First-principles data

NiAu<sub>4</sub>Li (P4/mmm, #123) | r2SCAN meta-GGA | crystal density: 15.19 g/cm³ | average nearest-neighbor distance: 2.696 Å | a-axis lattice constant: 2.815 Å | lattice parameter c: 11.78 Å | average Li-site bond length (12 nearest neighbors): 2.768 Å
Ba<sub>3</sub>SrTe<sub>2</sub>Br<sub>4</sub> (Pm, #6) | r²SCAN+D3(BJ) | crystal density: 4.377 g/cm³ | average nearest-neighbor distance: 3.197 Å | a-axis lattice constant: 8.447 Å | cell length b: 4.868 Å | lattice parameter c: 10.31 Å | conventional unit-cell parameter β: 106.0 °
antiperovskite La<sub>3</sub>AlC | r2SCAN meta-GGA | crystal density: 5.323 g/cm³ | average nearest-neighbor distance: 2.826 Å | a-axis lattice constant: 5.219 Å | average La-site bond length (2 nearest neighbors): 2.610 Å
InAl<sub>3</sub>Sb<sub>2</sub>As<sub>2</sub> (Cm, #8) | r2SCAN meta-GGA | crystal density: 4.469 g/cm³ | average nearest-neighbor distance: 2.556 Å | a-axis lattice constant: 14.19 Å | cell length b: 4.252 Å | lattice parameter c: 7.367 Å | conventional unit-cell parameter β: 99.95 °
CoCd<sub>3</sub>O<sub>4</sub> (Pmmm, #47) | r2SCAN meta-GGA | crystal density: 7.831 g/cm³ | average nearest-neighbor distance: 2.238 Å | a-axis lattice constant: 3.212 Å | cell length b: 4.659 Å | lattice parameter c: 6.519 Å | average Co-site bond length (6 nearest neighbors): 2.220 Å
Mg2SeS (P4/mmm), 1 + 1 superlattice | r2SCAN meta-GGA | crystal density: 3.494 g/cm³ | average nearest-neighbor distance: 2.665 Å | a-axis lattice constant: 3.773 Å | lattice parameter c: 5.330 Å | mean nearest-neighbour (NN) distance of selenium for a coordination number of 6: 2.667 Å | mean nearest-neighbour (NN) distance of sulfur for a coordination number of 6: 2.667 Å
MgLu<sub>2</sub>HfO<sub>6</sub> (R-3, #148) | HSE06 hybrid DFT | crystal density: 8.541 g/cm³ | average nearest-neighbor distance: 2.108 Å | a-axis lattice constant: 5.554 Å | lattice parameter c: 14.16 Å | average Lu-site bond length (3 nearest neighbors): 2.175 Å
Zr3N4 (C2/m) | r2SCAN meta-GGA | crystal density: 5.748 g/cm³ | average nearest-neighbor distance: 2.172 Å | cell length b: 3.244 Å | lattice parameter c: 5.704 Å | conventional unit-cell parameter β: 105.9 ° | average Zr-site bond length (6 nearest neighbors): 2.234 Å [measured: Zr3N4 (phase not stated): density 5.9 g/cm³]
ordered Ta<sub>0.25</sub>Nb<sub>0.75</sub>Se<sub>2</sub> (R-3m, #166) | r²SCAN+D3(BJ) | crystal density: 6.739 g/cm³ | average nearest-neighbor distance: 2.592 Å | a-axis lattice constant: 6.959 Å | lattice parameter c: 19.24 Å | mean nearest-neighbour (NN) distance of tantalum for a coordination number of 6: 2.587 Å | mean nearest-neighbour (NN) distance of niobium for a coordination number of 6: 2.600 Å
AgAuSn4Bi6 (P1) | r2SCAN meta-GGA | crystal density: 7.536 g/cm³ | average nearest-neighbor distance: 2.829 Å | a-axis lattice constant: 8.131 Å | cell length b: 8.183 Å | lattice parameter c: 8.206 Å | mean nearest-neighbour (NN) distance of silver for a coordination number of 4: 2.801 Å
BaSn3Pd (I4mm) | r2SCAN meta-GGA | crystal density: 7.299 g/cm³ | average nearest-neighbor distance: 2.873 Å | a-axis lattice constant: 4.926 Å | lattice parameter c: 11.25 Å | average distance from the Sn site to the atoms in its nearest-neighbour shell: 2.698 Å [measured: a = 4.879 Å (X-ray powder diffraction)]
γ′-Pt<sub>3</sub>Al, biaxially strained by -1.6% in the (110) plane | r2SCAN meta-GGA | crystal density: 17.57 g/cm³ | average nearest-neighbor distance: 2.706 Å | distance from aluminum to the closest atom in its first coordination shell: 2.706 Å | maximum first-shell bond length around aluminum: 2.794 Å | relative change in the (110) interplanar spacing: 1.585 % [measured: unstrained Pt3Al (phase not stated): density 17.453 g/cm³ (X-ray)]